We ran HSE06 on rhombohedral CsMgH3 in R-3m and found that its theoretical electronic band gap is 3.7 eV.
We ran DD-RSH-CAM with spin-orbit coupling on Cs2NaGaSb2 in Ibam and found that its theoretical electronic band gap is 1.4 eV.
We ran HSE06 on perovskite TlMnF3 and found that its theoretical electronic band gap is 4.4 eV.
We ran DD-r²SCANH with spin-orbit coupling on tetragonal CaBiO2I in I4mm and found that its theoretical electronic band gap is 3.1 eV.
We ran HSE06 on tetragonal Rb6CdBr8F32 in P422 and found that its theoretical electronic band gap is 4.8 eV.
We ran DD-r²SCANH with spin-orbit coupling on tetragonal SrO2 in I4/mmm and found that its theoretical electronic band gap is 6.4 eV.
We ran HSE06 on orthorhombic BaSbS2F in Pmn21 and found that its theoretical electronic band gap is 1.1 eV.
When orthorhombic BaPb(CO3)2 in Pmm2 is calculated with DD-r²SCANH with spin-orbit coupling, the theoretical electronic band gap is 5.6 eV.
In the lab, KLaS2 (R-3m) shows a band gap of 3.82 eV (doped, band edge in photoluminescence excitation). We ran r²SCAN+rVV10 on hexagonal KLaS2 in P63/mmc and found that its theoretical electronic band gap is 2.9 eV.
When monoclinic Co3AlO6 in C2/m is calculated with HSE06, the theoretical electronic band gap is 3.8 eV.
We ran GW (G₀W₀@r²SCAN) on K3TaO4 in Pmn21 and found that its theoretical electronic band gap is 6.3 eV.
We ran r²SCAN+rVV10 on tetragonal LiAuS2 in P42/mmc and found that its theoretical electronic band gap is 0.3 eV.
We ran HSE06 on TlAlCl4 in I41/a and found that its theoretical electronic band gap is 5.8 eV.
When SnSiO4 in Cmcm is calculated with HSE06, the theoretical electronic band gap is 3.8 eV.
When rhombohedral In7Te10 in R32 is calculated with HSE06, the theoretical electronic band gap is 1.7 eV.
When orthorhombic ZnGa4P4S in Imm2 is calculated with HSE06, the theoretical electronic band gap is 2.5 eV.
We ran r²SCAN+rVV10 on SrSb2 in P21/m and found that its theoretical electronic band gap is 0.0 eV.
We ran r²SCAN+rVV10 on rhombohedral KPF6 in R-3 and found that its theoretical electronic band gap is 8.7 eV.
When rhombohedral NaBa2Pt in R-3m is calculated with r²SCAN, the theoretical electronic band gap is 0.0 eV.
We ran r²SCAN+rVV10 on orthorhombic RbMgSF in Cmcm and found that its theoretical electronic band gap is 3.2 eV.
When orthorhombic Nb2SbO7F in Cmmm is calculated with HSE06, the theoretical electronic band gap is 3.2 eV.
We ran DD-r²SCANH with spin-orbit coupling on RbLiCu2Br4 in I222 and found that its theoretical electronic band gap is 4.8 eV.
When CsAl3 in I-4m2 is calculated with HSE06, the theoretical electronic band gap is 0.2 eV.
Experiment gives RbI (rocksalt, Fm-3m) a band gap of 6.1 eV. When B2 RbI is calculated with HSE06, the theoretical electronic band gap is 4.6 eV.
When BaTeCl6 in R-3 is calculated with HSE06, the theoretical electronic band gap is 3.7 eV.
We ran r²SCAN on rhombohedral CdSi(BO3)2 in R-3 and found that its theoretical electronic band gap is 5.0 eV.
When triclinic ThTe2I2 in P-1 is calculated with HSE06, the theoretical electronic band gap is 1.9 eV.
We ran HSE06 on triclinic NaWB3O8 in P1 and found that its theoretical electronic band gap is 4.5 eV.
When rhombohedral ScGeTe3 in R-3 is calculated with r²SCAN+D4, the theoretical electronic band gap is 0.7 eV.
We ran HSE06 on Br2O in I41/amd and found that its theoretical electronic band gap is 1.6 eV.
When orthorhombic In2GaAsTe3 in Pmm2 is calculated with HSE06, the theoretical electronic band gap is 0.4 eV.
When triclinic VNICl3 in P-1 is calculated with HSE06, the theoretical electronic band gap is 2.4 eV.